Calculated properties

P2Se5 (P-1), no spin by r²SCAN+rVV10 → average volume per atom 28.0 Å3/atom; vs measured: P2Se5 (P21/c): volume = 26.97 Å³/atom (295 K, diffraction)
MgNpRuO6 (#163) by r2SCAN → average volume per atom 11.8 Å3/atom
ordered TlSbTe0.5Se0.5S (102) (#2) by r²SCAN+rVV10 → surface energy σ 0.26 J m-2
ZnZrN2 (001) (#141) by r2SCAN → surface energy σ 1.04 J m-2
Ga6AlAs7 (#160) by HSE06, with r²SCAN's spin-orbit correction → calculated bandgap of the PV cell absorber 1.36 eV
Mn3GaAl5 (#129) by r2SCAN → magnetic moment 0.00 μB/atom
Tl6IrO12 (R-3) by r2SCAN → average volume per atom 13.6 Å3/atom
CsSrI3 (cesium strontium iodide) (#62) by r2SCAN → density 4.33 g/cm3, E_hull (compound itself excluded from the hull) 35 meV atom⁻¹, E_coh 3.13 eV atom⁻¹; vs measured: CsSrI3 (Cmcm): density = 4.25 g/cm³ (single crystal, Eu-doped)